Calculated properties

compound & space group & system & theory & result & observed \\
\hline
Mo2 O7 Se1 V1 W1 & Cm & - & PBE+D3(BJ) & density of states within about 0.4 eV of the Fermi energy 0.180 states/eV per atom & - \\
Bi1 Zn1 & Pbca & - & DFT (LDA) & density of states within about 0.4 eV of the Fermi energy 0.134 states/eV per atom & - \\
Mo1 Pt1 Se3 Te1 & P3m1 & - & PBE+D3(BJ) & density of states within about 0.4 eV of the Fermi energy 0.330 states/eV per atom & - \\
As5 P1 V6 & P$\bar{6}$2m & at 6 GPa & DFT-PBEsol & density of states within about 0.4 eV of the Fermi energy 0.637 states/eV per atom & - \\
B5 Ga1 N4 P2 & Amm2 & - & r2SCAN+D3(BJ) & density of states within about 0.4 eV of the Fermi energy 0.114 states/eV per atom & - \\
Nb1 Se8 W2 Zr1 & P3m1 & - & DFT-PBEsol & density of states within about 0.4 eV of the Fermi energy 0.348 states/eV per atom & - \\
Br1 N1 Sb4 & P3m1 & - & rev-vdW-DF2 & density of states within about 0.4 eV of the Fermi energy 0.367 states/eV per atom & - \\
Al7 Au3 Lu1 & R$\bar{3}$c & +0.5% uniaxial strain along [11-20] & DFT-PBE & density of states within about 0.4 eV of the Fermi energy 0.198 states/eV per atom; energy relative to the unstrained structure 0.182 meV atom⁻¹; tension-positive uniaxial stress 0.630 GPa & - \\
Si1 Ti2 & Fd$\bar{3}$m & - & LAK & density of states within about 0.4 eV of the Fermi energy 0.695 states/eV per atom & - \\
Ag1 As3 Cu4 S4 & Pm & +1.5% biaxial strain in the (001) plane, other dimensions held & DFT-PBE & density of states within about 0.4 eV of the Fermi energy 0.337 states/eV per atom; energy relative to the unstrained structure 3.678 meV atom⁻¹; average of the two in-plane principal stresses (tension taken as positive) 1.959 GPa & - \\
oxyvanite (trivanadium pentoxide) & - & -3% biaxial strain in the (001) plane & DFT-PBEsol & density of states within about 0.4 eV of the Fermi energy 0.674 states/eV per atom; degree of spin polarisation around E$_{F}$ 60.72 %; largest local spin magnetic moment μ$_{spin}$ 1.450 Bohr magnetons; average of the two in-plane principal stresses (tension taken as positive) -7.541 GPa & V3O5 (P2/c): ordered moment 1.28 μB (for V, the largest among four V sites, at 1.5 K, by neutron diffraction, on a powder) \\
tin ditelluride (SnTe$_{2}$) & Fd$\bar{3}$m & +1.5% biaxial strain in the (001) plane & AM05 & density of states within about 0.4 eV of the Fermi energy 0.623 states/eV per atom & - \\